Crystal  Symmetry  Functional  Remark  Formation energy [eV/atom]  measured
Y2CoRu2  No. 71  MACE-MPA-0 (machine-learned potential)  -  -0.22  -
MgPd6Ga  No. 123  AM05  doubtful: it includes the strain energy of another functional's geometry  -0.46  -
LuAuSnS3  No. 63  PBEsol  -  -1.01  -
Au3Cu4Si  P4/mmm  rSCAN  doubtful: it includes the strain energy of another functional's geometry  0.01  -
VMo2C2  No. 166  PBEsol  -  -0.30  -
Pt7Al3  No. 12  LDA  doubtful: it includes the strain energy of another functional's geometry  -0.79  -
AgLiZnGeTe4  I-4  PBEsol  -  -0.27  -
LuCoAl4  No. 63  r²SCAN  doubtful: it includes the strain energy of another functional's geometry  -0.48  -
Ni3AuCu2  No. 191  PBEsol  -  0.33  -
Co2FeAl  No. 225  TM  -  -0.39  Co2FeAl (alloy, Pm-3m): formation enthalpy = -90 kJ/mol, or -0.2332 eV/atom (298 K, high-temperature direct synthesis calorimetry)
ZrTa7C4  No. 6  r²SCAN  -  -0.69  -
La2Cu2Ag  No. 71  PBEsol  -  -0.18  -
Nb2Ru3Sn2  R3m  r²SCAN  -  -0.38  -
Ca2Ir3Pb  No. 166  RPA@r²SCAN  -  -0.25  -
BaPdO3  No. 186  r²SCAN  -  -1.65  -
Cu10AlPt  No. 189  SCAN+rVV10  -  -0.14  -
MgHg2ZnSe4  No. 160  PET-OMat-S (machine-learned potential)  -  -0.56  -
TiCrMn2Rh12  I4/mmm  PBEsol  -  -0.24  -
LaNbP2  No. 166  r²SCAN-L  -  -1.21  -
ZrTaW  No. 74  rev-vdW-DF2  doubtful: it includes the strain energy of another functional's geometry  -0.06  -
Au5InS4  No. 2  PET-OMat-S (machine-learned potential)  -  -0.11  -
Ti2AlSi2  No. 71  RPA@r²SCAN  -  -0.51  -
Sc3CoIn2  No. 123  r²SCAN  doubtful: it includes the strain energy of another functional's geometry  -0.50  -
IrSBr  No. 59  r²SCAN-L  doubtful: it includes the strain energy of another functional's geometry  -0.48  -